{"compound": "K2BeGeCl6", "space_group": "R3", "method": "PBEsol", "remark": "doubtful", "hole mass (harmonic mean over directions) [m_e]": 4.352}
{"compound": "Pb8Cd2Te3SSe6", "space_group": "Pm", "method": "PBEsol", "hole mass (harmonic mean over directions) [m_e]": 0.223, "energy of mixing from Pb4CdS2Se3 and Pb4CdTe2Se3 in the R3m structure [meV/atom]": 6.206}
{"compound": "Cu2As2ClF9", "space_group": "P1", "system": "far pair", "method": "TM", "remark": "not the ground state; doubtful: the moment doesn't fit the electron count, so bands are partly filled on this k-mesh", "computed widest gap near the Fermi level [eV]": 2.361, "computed gap between filled and empty levels [eV]": 0.000}
{"compound": "Heusler NbNi2Sn", "method": "PET-OMat-S (machine-learned potential)", "volume [Å³ per atom]": 15, "experimental value": "volume 14.58 Å³/atom (diffraction)"}